When tetragonal HfO₂ (100) [P4₂/nmc] (t_film = 5.4 Å) is calculated with PW91, the EA is 2.40 eV. Experiment gives HfO2 (phase not stated) an electron affinity of 2.5 eV.
We ran revPBE+D3 on the (11-20) surface of wurtzite CdS [P63mc] (8.3 Å film) and found that its EA is 4.02 eV. Measurements on CdS (P63mc) find an electron affinity of 4.8 eV (single crystal, photoemission).
We ran PBE+D3(BJ) on an ultrathin sheet of h-GaTe (1-layer-thick film) and found that its EA is 3.79 eV.
We ran LDA on an ultrathin sheet of SnGeBi₄Se₄Te₄ (remark: doubtful) and found that its EA is 4.98 eV.
When trigonal In₃NPAs (11-20) [P3m1] (t_film = 4.0 Å) is calculated with PBE, the EA is 3.45 eV.
We ran HSE06@PBE on tetragonal ordered Mg₀.₅Zn₀.₅F₂ (100) [P-42₁m] (t_film = 9.5 Å) and found that its EA is 4.02 eV.
When a sheet of Ge2CO2 [I-4m2] (5 layers) is calculated with SCAN, the EA is 5.81 eV.
We ran r2SCAN on the (100) surface of ZrGeO4 [C2/m] (5.6 Å film) and found that its EA is 2.56 eV.
We ran PBEsol on a neutral tellurium vacancy (next to 3 Bi and 3 Ge) in a sheet of GeBiSbTe₄ (28-atom supercell) (remark: doubtful) and found that its EA is 4.38 eV.
We ran PBEsol on monoclinic Cd₃ZnSSe₃ (010) [Cm] (t_film = 8.3 Å) and found that its EA is 4.17 eV.
We ran HSE06 on an ultrathin sheet of trigonal SnSSe [P3m1] (4 layers thick) (remark: doubtful) and found that its EA is 5.37 eV.
When chalcopyrite CdSnAs₂ (110) [I-42d] (t_film = 8.6 Å) is calculated with PBEsol+D3(BJ), the EA is 4.32 eV. As measured, CdSnAs2 (I-42d) has an electron affinity of 4.9 eV.
When trigonal SnSi₂Ge₃ (11-20) [P3m1] (H-terminated 4.1 Å slab) is calculated with LDA, the EA is 3.12 eV.
When a neutral Sn vacancy in a sheet of ZrSn2S6 (27-atom cell) is calculated with PBEsol (remark: doubtful), the EA is 5.30 eV.
We ran HSE06@PBE on rhombohedral GeSe (11-20) (t_film = 15.7 Å) and found that its EA is 4.05 eV. In experiments on GeSe (Pnma), the electron affinity is 4.27 eV (ionisation energy less the band gap).
We ran r²SCAN+D3(BJ) on orthorhombic Ga₂AlAs₃ (010) [Imm2] (t_film = 18.1 Å) and found that its EA is 4.20 eV.
We ran PBEsol on tetragonal scheelite BiVO₄ (001) (t_film = 5.8 Å) and found that its EA is 4.67 eV.
When the (010) surface of InAlN2 [Pmc21] (17.4 Å film) is calculated with HSE06@PBE, the EA is 3.97 eV.
We ran PBE on zinc-blende AlP (110) (t_film = 7.8 Å) and found that its EA is 4.32 eV.
When trigonal Ge₅C (11-20) [P3m1] (t_film = 7.5 Å) is calculated with PBEsol, the EA is 4.49 eV.
We ran PBEsol on the (010) surface of Si2N2O [Cmc21] (11.0 Å film) and found that its EA is 3.48 eV.
We ran PBE on the (010) surface of cerussite (PbCO3) [Pnma] (7.9 Å film) and found that its EA is 3.20 eV.
When Si substituting for C in a sheet of C (1 in 32) is calculated with RPBE (remark: doubtful), the EA is 4.04 eV.
We ran revPBE+D3(BJ) on a sheet of Ga2SeS [R3m] (3 layers) (remark: doubtful) and found that its EA is 4.53 eV.
When MgO (110) (t_film = 4.5 Å) is calculated with PBEsol, the EA is 3.17 eV. In experiments on MgO (rocksalt, Fm-3m), the electron affinity is 0.85 eV (300 K).
We ran HSE06 on orthorhombic ordered Hf₀.₂₅Zr₀.₇₅O₂ (001) [Immm] (t_film = 10.4 Å) and found that its EA is 3.78 eV.
When a sheet of HfTiS2Se2 [P2/m] (1 layer) is calculated with rVV10, the EA is 5.57 eV.
We ran r2SCAN on orthorhombic Ga₃PAs₂ (100) [Imm2] (t_film = 7.9 Å) and found that its EA is 4.02 eV.
We ran PBEsol on tetragonal In₂GaP₃ (100) [I-4m2] (t_film = 6.1 Å) and found that its EA is 4.82 eV.
When the (11-20) surface of BaSrCuO2Br [R3m] (8.2 Å film) is calculated with LDA, the EA is 1.78 eV.
We ran HSEsol on an ultrathin sheet of hexagonal BN [P-6m2] (1-layer-thick film) and found that its EA is 0.92 eV. In experiments on BN (cubic, F-43m), the electron affinity is -0.3 eV.
We ran PBEsol on a sheet of ZrNCl [R-3m] (1 layer) and found that its EA is 4.81 eV.